GGA-PBEsol run on Co₂PtNi₂Al₅ [Amm2] finished: lattice parameter along the a axis = 2.916 Å, lattice constant b = 4.083 Å, lattice parameter c = 20.38 Å, density = 7.736 g/cm3, average nearest-neighbor distance = 2.467 Å
HSE run on Rh₂ZnNiBi₈ [I4/mmm] finished: computed E_gap = 0.00 eV
HSE06+D3 run on C₄H₁₂Br₄FeP [F-43m], external pressure of 1 GPa finished: hole effective mass mh* harmonically averaged over directions = 1.016 m0, maximum site-projected spin moment = 3.940 μ_B
HSE run on SrCaNI [P6₃mc] finished: computed E_gap = 3.08 eV
HSEsol run on Cs₂MnF₄ (cesium tetrafluoromanganate(II)) [I4/mmm] finished: magnetic moment = 0.00 μB per atom
GFN1-xTB (tight binding) run on Sn₂Ge₂Si₃ [R3m], +1.6% (0001) biaxial strain finished: ΔE vs. the undeformed cell = 4.077 meV atom⁻¹, direction-averaged in-plane stress σip (positive for tension) = 1.599 GPa
HISS run on LiHf₂Cl₆ [P-31m], external pressure of 0.5 GPa finished: computed E_gap = 0.00 eV
vdW-DF-cx run on Sb₂O₃ (antimony trioxide) [P-42₁c] finished: hole effective mass mh* harmonically averaged over directions = 1.908 m0
HSE run on FeOI [P2/c] finished: maximum site-projected spin moment = 3.972 μ_B
EV93 run on Au2ZnSiSeTe3 [P1] finished: computed E_gap = 0.83 eV
GGA-PBEsol run on Co8Ge [I4/mmm] finished: near-Fermi-level density of states (DOS, window half-width ≈ 0.2 eV) = 1.016 states/eV per atom, spin polarization near EF = -54.38 %, maximum site-projected spin moment = 1.473 μ_B
HSE run on Co₃NiCu₂ [Amm2] finished: computed E_gap = 0.00 eV
GGA-PBEsol run on PuSi (plutonium monosilicide) [Fm-3m] (remark: not the ground state; without LO-TO splitting) finished: highest phonon wavenumber at q = 0 (without LO–TO splitting) = 235 cm^-1
PET-OMAD-S (machine-learned potential) run on Ag₁₂In₃Sn [Im-3m] finished: longitudinal sound speed in the polycrystalline material = 3.493 km s⁻¹, polycrystalline shear wave velocity = 1.379 km s⁻¹, ΘD (elastic) = 177.8 K
GGA-PBEsol run on InScZnO₄ [R3m], +2% equibiaxial strain in (0001), other strain components zero (remark: doubtful: two programs disagree under PBEsol) finished: hole effective mass mh* harmonically averaged over directions = 0.850 m0
PET-MAD-S 1.6 (machine-learned potential) run on CsKBi₃ [Fmmm] (remark: doubtful: it relaxed to a cell whose proportions differ from the given one's by over 8%) finished: lowest Γ-point phonon frequency excluding acoustic modes (imaginary reported as negative) = 23.73 cm^-1
HSE06+D3 run on C₂Cl₁₆Si₆ [P-1], external pressure of 3 GPa finished: volume = 21.5 Å^3/atom
LDA run on ordered W₀.₇₅Mo₀.₂₅S₂ [Imm2], external pressure of 2 GPa finished: computed direct gap Eg,dir = 1.486 eV; vs experiment: W0.75Mo0.25S2 (alloy, P63/mmc): band gap 2.27 eV (1 layer, 300 K, scanning tunnelling spectroscopy)
PET-OMat-S (machine-learned potential) run on Pd4AgAu2 [C2/m] finished: GH = 35.29 GPa, modulus of elasticity (Hill average) = 97.80 GPa, frequency of the highest optical mode at Γ in the computed cell = 188.4 cm^-1, ΔE relative to the C2/c configuration = 0.220 meV atom⁻¹, Voigt-Reuss-Hill Poisson ratio ν_VRH = 0.386, longitudinal sound speed in the polycrystalline material = 3.754 km s⁻¹
GGA-PBEsol run on Cu4MnSi2S7 [C2] finished: volume = 17.4 Å^3/atom
WC run on SrCr₂O₅ [P2₁/m] (remark: doubtful: it includes the strain energy of another functional's geometry) finished: ΔEf = -2.32 eV atom⁻¹
PBE+U run on SrCuV2F11 [I4/m] finished: lattice parameter along the a axis = 7.975 Å, lattice parameter c = 10.97 Å
r²SCAN run on MnFe₄PdNi₂ [Pmmm] finished: magnetic moment = 2.12 μB per atom
rev-vdW-DF2 run on orthorhombic tin selenide [Pnma], [100]–[010] shear strain: +3.6% finished: electron effective mass = 0.14 m0